DFT results

SevenNet-0 (machine-learned potential) predicts that SrPbTi₂O₆ (I4mm) has a bulk modulus B of 66 GPa. PET-OMat-S (machine-learned potential) predicts that La₅Pb₃Br (P6₃/mcm) has a bulk modulus B of 47 GPa. CHGNet 0.3.0 (machine-learned potential) predicts that MgTe (F-43m) has a bulk modulus B of 57 GPa. LDA predicts that α-Sn (Fd-3m) has a bulk modulus B of 46 GPa. Measurements on it find a bulk modulus of 42.6 GPa (α (diamond cubic)). MACE-MPA-0 (machine-learned potential) predicts that PdCo₄ (I4/mmm) has a bulk modulus B of 192 GPa. r²SCAN predicts that Ca₆BiSiN₂ (Fm3̄m) has a bulk modulus B of 61 GPa. PBEsol gives rutile titanium dioxide a bulk modulus B of 227 GPa. When it is measured, the bulk modulus is 206 GPa (rutile). PBEsol gives CdZnAl₄O₈ (F4̄3m) a bulk modulus B of 194 GPa. PBE gives CsRbPtI6 (F-43m) a bulk modulus B of 9 GPa. MACE-MPA-0+D3(BJ) (machine-learned potential) gives yttrium orthoaluminate (YAlO₃) (C2/m) a bulk modulus B of 165 GPa. Experiment gives YAlO3 (Pnma) a bulk modulus of 192 GPa (isothermal equation of state from diffraction to 8.8 GPa). PBEsol predicts that In₂Ga₃P₅ (R3m) has a bulk modulus B of 75 GPa. PBE predicts that MgZn₂S₂Te (Imm2) has a bulk modulus B of 54 GPa. MACE-MPA-0 (machine-learned potential) gives Zn2STe (R3m) a bulk modulus B of 49 GPa. r²SCAN gives TaSi2 (P6/mmm) a bulk modulus B of 175 GPa. As measured, TaSi2 (P6422) has a bulk modulus of 192.5 GPa (295 K, resonant ultrasound spectroscopy). CHGNet 0.3.0 (machine-learned potential) gives W (Im-3m) a bulk modulus B of 264 GPa. In experiments on it, the bulk modulus is 311 GPa (bcc). PET-OMat-S (machine-learned potential) gives SiGe₉ (Imm2) a bulk modulus B of 58 GPa. PBEsol gives HfGeSi₂O₈ (C2/m) a bulk modulus B of 260 GPa. r²SCAN gives CSiO₄ (C222₁) a bulk modulus B of 62 GPa. MACE-MPA-0+D3(BJ) (machine-learned potential) gives La4N2Te3 (Pnnm) a bulk modulus B of 49 GPa. PBE predicts that InGa2AlSb4 (Cm) has a bulk modulus B of 43 GPa. r²SCAN gives InGaAlP₃ (Cm) a bulk modulus B of 82 GPa. PBE+D3 predicts that CdHgS2 (P-4m2) has a bulk modulus B of 69 GPa. PET-OMAD-S (machine-learned potential) gives LiYAuP₂ (Pmmm) a bulk modulus B of 94 GPa. PBE predicts that Cu (Fm-3m) (remark: doubtful) has a bulk modulus B of 146 GPa. Experiment gives it a bulk modulus of 138 GPa (fcc). PBE gives fcc platinum a bulk modulus B of 250 GPa. Experimentally, Pt (Fm-3m) has a bulk modulus of 279 GPa. PET-MAD-S 1.6 (machine-learned potential) gives TiHfSiN (R3m) a bulk modulus B of 164 GPa. PET-OMAD-S+D3(BJ) (machine-learned potential) gives Zn₂NI (P3m1) a bulk modulus B of 58 GPa. PET-OMAD-S (machine-learned potential) gives ZrSn₂PtTe₈ (C2/m) a bulk modulus B of 28 GPa. PBE gives CaMn₂PAs (P3m1) a bulk modulus B of 60 GPa. LDA gives BaTiO₂S (Pm) a bulk modulus B of 72 GPa. PET-OMat-S (machine-learned potential) predicts that MgMnTe₂ (R3m) (remark: not the ground state) has a bulk modulus B of 37 GPa. PET-OMat-S (machine-learned potential) gives Ta₂ZrN₃ (P6̄) a bulk modulus B of 269 GPa.